According to r2SCAN, Fe4Pt in I4/m has a shear modulus of 85.6 GPa, a Young's modulus of 224 GPa, a Poisson ratio of 0.31, a density of 11 g/cm³, a hydrostatic bulk modulus of 197 GPa and a universal anisotropy index of 1.1.
In experiments on NiCo2O4 (spinel, Fd-3m), the density is 6.015 g/cm³ (X-ray density). According to r2SCAN+U, inverse spinel nickel cobaltite in Imma has a shear modulus of 78.1 GPa, a Young's modulus of 209 GPa, a Poisson ratio of 0.34, a density of 6.10 g/cm³, a hydrostatic bulk modulus of 206 GPa and a universal anisotropy index of 0.79.
At the r2SCAN level, NbMn4Ga in F-43m shows a shear modulus of 75.2 GPa, a Young's modulus of 185 GPa, a Poisson ratio of 0.23, a density of 7.86 g/cm³, a hydrostatic bulk modulus of 116 GPa and a universal anisotropy index of 0.11.
As measured, Bi2Ga4O9 (Pbam) has a bulk modulus of 102 GPa (synchrotron powder XRD in diamond anvil cell). According to r2SCAN, mullite-type Bi2Ga4O9 has a shear modulus of 57.4 GPa, a Young's modulus of 145 GPa, a Poisson ratio of 0.27, a density of 7.14 g/cm³, a hydrostatic bulk modulus of 103 GPa and a universal anisotropy index of 0.42.
At the r2SCAN level, Nb5GaAs2 in I4/mcm shows a shear modulus of 104 GPa, a Young's modulus of 264 GPa, a Poisson ratio of 0.27, a density of 8.58 g/cm³, a hydrostatic bulk modulus of 190 GPa and a universal anisotropy index of 0.07.
At the r2SCAN+rVV10 level, TlLuSe2 in R-3m shows a shear modulus of 28.7 GPa, a Young's modulus of 71.9 GPa, a Poisson ratio of 0.25, a density of 8.14 g/cm³, a hydrostatic bulk modulus of 48.2 GPa and a universal anisotropy index of 0.75.
According to r2SCAN+rVV10, La5BiSb4 in R-3m has a shear modulus of 32.7 GPa, a Young's modulus of 82.2 GPa, a Poisson ratio of 0.26, a density of 6.57 g/cm³, a hydrostatic bulk modulus of 56.3 GPa and a universal anisotropy index of 1.5.
At the r2SCAN+rVV10 level, In4SnSe8 in R3m shows a shear modulus of 16.2 GPa, a Young's modulus of 43.6 GPa, a Poisson ratio of 0.35, a density of 5.75 g/cm³, a hydrostatic bulk modulus of 47.9 GPa and a universal anisotropy index of 3.4.
According to r2SCAN, TaCoRuRh in Pmmm has a shear modulus of 119 GPa, a Young's modulus of 309 GPa, a Poisson ratio of 0.29, a density of 13.3 g/cm³, a hydrostatic bulk modulus of 248 GPa and a universal anisotropy index of 1.3.
At the r2SCAN level, delafossite SmCuO2 shows a shear modulus of 31.3 GPa, a Young's modulus of 86.6 GPa, a Poisson ratio of 0.38, a density of 6.20 g/cm³, a hydrostatic bulk modulus of 120 GPa and a universal anisotropy index of 4.1.
According to r2SCAN, ThRh2 in P6_3/mmc has a shear modulus of 31.4 GPa, a Young's modulus of 88.3 GPa, a Poisson ratio of 0.41, a density of 12.8 g/cm³, a hydrostatic bulk modulus of 155 GPa and a universal anisotropy index of 1.1.
At the r2SCAN level, Co2Pd in I4/mmm shows a shear modulus of 88.7 GPa, a Young's modulus of 230 GPa, a Poisson ratio of 0.30, a density of 10.1 g/cm³, a hydrostatic bulk modulus of 187 GPa and a universal anisotropy index of 1.0.
Experiment gives K(H2SeO3)(HSeO3) (I, Pbcn) a density of 3.01 g/cm³ (298 K). According to r2SCAN+rVV10, K(H2SeO3)(HSeO3) in P2_1/c has a shear modulus of 15.9 GPa, a Young's modulus of 38.7 GPa, a Poisson ratio of 0.21, a density of 3.25 g/cm³, a hydrostatic bulk modulus of 21.8 GPa and a universal anisotropy index of 0.82.
At the r2SCAN level, Mo3Rh2Ir3 in Immm shows a shear modulus of 171 GPa, a Young's modulus of 435 GPa, a Poisson ratio of 0.27, a density of 15.3 g/cm³, a hydrostatic bulk modulus of 319 GPa and a universal anisotropy index of 0.44.
At the r2SCAN+rVV10 level, La7GeP5 in Cmcm shows a shear modulus of 35.3 GPa, a Young's modulus of 90.1 GPa, a Poisson ratio of 0.27, a density of 5.29 g/cm³, a hydrostatic bulk modulus of 66.3 GPa and a universal anisotropy index of 0.32.
In experiments on Ti5Si3 (P63/mcm), the shear modulus is 96 GPa (single crystal, Hill average of elastic constants measured by resonance), the Young's modulus is 225 GPa (Mn5Si3 type), the Poisson's ratio is 0.22 (hexagonal D88 (Mn5Si3 type), single crystal, derived from measured single-crystal elastic constants), the density is 4.32 g/cm³ (pycnometry) and the bulk modulus is 140 GPa (single crystal, Hill average of elastic constants measured by resonance). According to r2SCAN, Ti5Si3 in P63/mcm has a shear modulus of 103 GPa, a Young's modulus of 250 GPa, a Poisson ratio of 0.22, a density of 4.38 g/cm³, a hydrostatic bulk modulus of 147 GPa and a universal anisotropy index of 0.09.